Computed values

- Mo₃W₁₃ (Amm2, #38): r2SCAN meta-GGA density 17.52 g/cc, decomposition energy ΔEd (compound minus competing phases) 3 meV atom⁻¹, cohesive energy (E_coh) 7.53 eV atom⁻¹, density of states at the Fermi level 0.38 per eV per atom
- AlWP₂S (P3̄m1, #164): rev-vdW-DF2 formation energy -0.64 eV atom⁻¹
- CoBO3 (P-31c), (10-10) surface, no spin: r2SCAN meta-GGA E_surf 1.86 J m⁻²
- Hf₃CN (R3m, #160): GGA-PBEsol atomic volume 14.1 Å³ per atom
- GeB₂O₅ (C2, #5): r2SCAN meta-GGA bulk elastic modulus 104 GPa
- Ca₄Li₂SbAsO₂ (P4/mmm, #123), (101) face: r2SCAN+rVV10 E_surf 1.09 J m⁻²
- rhombohedral LaOF (R3̄m, #166): r2SCAN meta-GGA formation energy -4.16 eV atom⁻¹ [lab value: formation enthalpy = -1211 kJ/mol, or -4.184 eV/atom (powder, 298 K, oxide melt drop solution calorimetry)]
- BeSeO₄ (I4̄, #82): r2SCAN meta-GGA total magnetic moment per atom 0.00 μ_B/atom
- MoWO₆ (P1, #1): r2SCAN+U calculated minimum direct energy gap 2.25 eV
- Pt₆TaHf₂ (P4/mmm, #123): r2SCAN meta-GGA total magnetic moment per atom 0.00 μ_B/atom
- Nb₄BAs₃ (P6₃/mmc, #194), (213̄0) face: GGA-PBEsol E_surf 2.51 J m⁻²
- Sc3C4 (P4/mnc): r2SCAN meta-GGA density 3.47 g/cc, decomposition energy ΔEd (compound minus competing phases) 114 meV atom⁻¹, cohesive energy (E_coh) 6.52 eV atom⁻¹, density of states at the Fermi level 0.39 per eV per atom
- BiInLi₂ (Fm3̄m, #225): r2SCAN+rVV10 formation energy -0.39 eV atom⁻¹
- (NF3)(CF4) (Cm): HSE06+D3 calculated band gap 9.39 eV
- Zn12GaAl3Sb8Te10 (P1): r2SCAN meta-GGA density 5.25 g/cc, decomposition energy ΔEd (compound minus competing phases) 37 meV atom⁻¹, cohesive energy (E_coh) 2.56 eV atom⁻¹
- AlLaBa₃GeO₈ (P2₁, #4): r2SCAN meta-GGA shear modulus of elasticity 41 GPa, elastic modulus (E) 105 GPa
- LuRbF₄ (P2₁/c, #14): HSE06 hybrid DFT calculated minimum direct energy gap 8.79 eV
- Tc2GaAlGeSi (P4mm), (102) surface: r2SCAN meta-GGA (remark: may be polar) E_surf 2.20 J m⁻²
- Hf₂YbNdSi₈C₃N₁₁ (P1, #1): HSE06 hybrid DFT (remark: 4f levels left out) calculated band gap 2.24 eV
- CsCuPTeSe2 (P21/c): HSE06 hybrid DFT calculated minimum direct energy gap 2.20 eV, calculated band gap including spin-orbit coupling 1.94 eV
- TaSn₂Pb₄AsO₁₃ (P2₁, #4), (001) face: r2SCAN meta-GGA E_vac − E_VBM 6.86 eV
- GeBr₂Cl₂ (F4̄3m, #216): r2SCAN+D4 formation energy -0.89 eV atom⁻¹
- CuSiB₆ (Cmce, #64): HSE06 hybrid DFT calculated band gap 1.63 eV
- HgMg₄S₅ (R3m, #160): HSE06 hybrid DFT total magnetic moment per atom 0.00 μ_B/atom
- Ru₂YSi₂ (I4/mmm, #139), (001) face, differently terminated: r2SCAN+rVV10 E_surf 1.93 J m⁻²
- MgAlIrS4 (Imma), (110) surface: r2SCAN meta-GGA (remark: may be polar) E_surf 0.77 J m⁻²
- BiTlNa₂ (Fm3̄m, #225): r2SCAN+rVV10 atomic volume 27.3 Å³ per atom
- Ti₃FeCu₃ErO₁₂ (R3̄, #148), temperature: 300: Boltzmann equation in the hybrid HSE06 average frequency-normalised phonon broadening at 300 K at the HSE06 level 6.5 %, relative weight of the Wigner coherence term in κ_lat at 300 K (BTE with the HSE06 hybrid functional) 46.17 %
- MgSnP2 (I-42d), temperature: 300: r2SCAN+rVV10 lattice thermal conductivity along the c axis at 300 K (BTE, r2SCAN) 20.36 W/(m·K)
- PtGe₂ (Cmce, #64): optB86b-vdW total magnetic moment per atom 0.00 μ_B/atom
- Be2GeS4 (Pmn21): DD-r2SCANH with spin-orbit coupling excess of the smallest direct bandgap over the fundamental bandgap at the DD-r2SCANH level 0.24 eV
- GeSi (P3₁12, #151): r2SCAN+rVV10 density 3.65 g/cc, decomposition energy ΔEd (compound minus competing phases) 78 meV atom⁻¹, cohesive energy (E_coh) 4.36 eV atom⁻¹